Simulation summary

| Formula | Space group | Method | Result | observed |
|---|---|---|---|---|
| BiBO3 | No. 14 | HSE06 hybrid DFT | ε(0) 15.4 | - |
| Ba2K2O3 | No. 199 | r2SCAN meta-GGA | formation energy per atom -2.03 eV per atom | - |
| Tl2La2I | No. 194 | r2SCAN+rVV10 | average volume per atom 32.6 Å³/atom | - |
| OsRuGe3 | No. 116 | r2SCAN meta-GGA | ion-clamped dielectric constant 21.70 | - |
| PtCaGe | No. 62 | r2SCAN meta-GGA | photon-energy span of the hyperbolic band 0.00 eV; CIE 1976 a,b chroma 19; CIELAB lightness 76; CIE a* 1; CIE b* 19; lowest of the three principal plasma energies 3.28 eV | - |
| RaPoO3 | No. 161 | r2SCAN meta-GGA | electron effective mass in the lightest direction 0.50 m_e; heaviest principal electron mass 0.67 m_e; conduction-band density of states effective mass 1.45 m_e; CB to CB+1 separation ΔE at the CBM k-point 0.06 eV; smallest vertical gap to the next band up among states near the conduction band edge 0.00 eV; hole effective mass in the lightest direction 0.49 m_e | - |
| Bi3GaMgTe | No. 164 | HSE06 hybrid DFT | theoretical E_g 0.00 eV | - |
| ZrBeN2 | No. 194 | r2SCAN meta-GGA | average volume per atom 12.6 Å³/atom | - |
| LiTlCl4 | I-4 | r2SCAN+rVV10 | hydrostatic piezoelectric strain constant 0.0 pC/N; maximum shear-mode piezoelectric charge coefficient 37.1 pC/N; maximum thickness-shear electromechanical coupling coefficient k² 12.5 % | - |
| InBr | No. 225 | HSE06+D3 | theoretical minimum vertical gap between the valence and conduction bands 2.00 eV; crystallographic density D_x 4.24 g/cc; E_hull (compound itself excluded from the hull) 33 meV/atom | InBr (Cmcm): smallest direct gap = 2.33 eV (2 K, polarised reflection); InBr (orthorhombic, Cmcm): density = 4.96 g/cm³ (298 K) |
| NbSe2Cl2 | No. 2 | r2SCAN meta-GGA | ion-clamped dielectric constant 5.67 | - |
| Li2GeMoO6 | No. 146 | TASK | theoretical E_g 2.95 eV | - |